Computed values

Calculations on ZnHg3S2Se2 (C2) with r²SCAN (remark: doubtful: the gap is so narrow that the bands may be inverted) yield an electron band mass of 0.03 m_e. Calculations on a neutral fluorine interstitial (F_i) in Fr2KAgF6 (Fm-3m) (30-atom cell, μ_i = μ_i(pure element)) with HSE06 (remark: doubtful: it includes the strain energy of another functional's geometry) yield an E_f of -0.78 eV. Calculations on the (100) surface of CaMn4Ge6 (I-42m) (9.5 Å film) with GGA-PBEsol yield a nearest-neighbor distance averaged over all atoms of 2.458 angstrom, a vertical distance between the film's topmost and bottommost nuclei of 8.720 angstrom and a minimum distance between any two atoms of 2.276 angstrom. With mBJ, we obtain for indium on the cadmium site (In_Cd) in CdZn3Se4 (Cm) (1 in every 4 substituted) a calculated width of the largest electronic gap close to E_F of 2.062 eV and a calculated occupied-unoccupied gap of 0.000 eV. Measurements on CdZn3Se4 (alloy, F-43m) find a band gap of 2.46 eV (film, 15 K, photoluminescence). Calculations on silicon on the gallium site (Si_Ga) (next to 12 Ga) in HfGa7 (Fm-3m) (1 in every 28 substituted) with r²SCAN yield a substitutional energy of 0.82 eV. Calculations on gallium on the indium site (Ga_In) in Ag2InBSe4 (I-4) (1 in every 4 substituted) with HSE06 yield a substitutional energy of -0.10 eV. With PET-OMat-S (machine-learned potential), we obtain for aluminum on the mercury site (Al_Hg) in MgCd2HgTe4 (I-42m) (1 in every 4 substituted) a substitutional energy of -0.28 eV. With HSE06, we obtain for La4YGa5 (101) (P4/mmm) (film 7.2 angstroms in thickness) a calculated band-gap energy of 0.00 eV. Calculations on a neutral sulfur vacancy (V_S) (next to 4 Sc) in Sc5CuS8 (F-43m) (simulation box of 28 atoms) with HSE06 yield a calculated width of the largest electronic gap close to E_F of 1.259 eV, a calculated occupied-unoccupied gap of 0.793 eV, a net spin magnetisation per cell of 0.000 μ_B and a maximum atom-resolved spin moment of 0.000 μ_B. With HSE06, we obtain for rubidium magnesium chloride (RbMgCl3) (Pm-3m) a calculated width of the largest electronic gap close to E_F of 5.709 eV and a calculated occupied-unoccupied gap of 5.709 eV. Calculations on Cd2Hg2ZnTe5 (100) (I-4m2) (film 9.1 angstroms in thickness) with r2SCAN+D3(BJ)-ATM (remark: doubtful: it includes the strain energy of another functional's geometry) yield a surface formation energy of 0.30 J m⁻². Calculations on AlB3P4 (R3m) with r²SCAN yield a unit-cell edge length a of 3.352 angstrom and a length of lattice vector c of 33.78 angstrom.